Simulation summary

LiSr2BiTe [P63/mmc] by r²SCAN+rVV10 → volume per atom 32.4 Å³ per atom
ReSi15N32 [R-3] by r2SCAN meta-GGA → volume per atom 7.5 Å³ per atom
Ti<sub>20</sub>PtCu<sub>16</sub>P<sub>24</sub>Te<sub>8</sub> [P-3m1] by r2SCAN meta-GGA → volume per atom 16.7 Å³ per atom
KCu<sub>4</sub>As<sub>2</sub> [R-3m] by r2SCAN meta-GGA → volume per atom 17.8 Å³ per atom
Bi3Sb2Br2F13 [Cc] by r²SCAN+rVV10 → volume per atom 16.1 Å³ per atom
Bi<sub>2</sub>CoO<sub>6</sub> [P4<sub>2</sub>/mnm] by r²SCAN+U → volume per atom 12.7 Å³ per atom
PdZn<sub>3</sub> [I4/mmm] by r2SCAN meta-GGA → volume per atom 13.9 Å³ per atom
Li<sub>4</sub>MgO<sub>3</sub> [R-3m] by r2SCAN meta-GGA → volume per atom 8.2 Å³ per atom
Ba<sub>2</sub>CaH<sub>6</sub> [P-6m2] by r²SCAN+rVV10 → volume per atom 15.5 Å³ per atom
NaCaO(OH) [P2<sub>1</sub>] by r²SCAN+rVV10 → volume per atom 11.1 Å³ per atom
TiP-type zirconium monoarsenide by r2SCAN meta-GGA → volume per atom 20.5 Å³ per atom [experimental value: volume 20.16 Å³/atom (diffraction)]
Mg<sub>3</sub>(PO<sub>4</sub>)<sub>2</sub> (trimagnesium phosphate) [P2<sub>1</sub>/c] by r2SCAN meta-GGA → volume per atom 11.2 Å³ per atom
wurtzite cadmium selenide by r²SCAN+rVV10 → volume per atom 28.4 Å³ per atom [experimental value: volume 28.05 Å³/atom (diffraction)]
LiNiAl<sub>2</sub> [P4/mmm] by r2SCAN meta-GGA → volume per atom 13.0 Å³ per atom
Heusler LiNi<sub>2</sub>Ge by r2SCAN meta-GGA → volume per atom 11.1 Å³ per atom
scheelite-type silver perrhenate by r2SCAN meta-GGA → volume per atom 13.9 Å³ per atom [experimental value: volume 14.18 Å³/atom (297 K, diffraction)]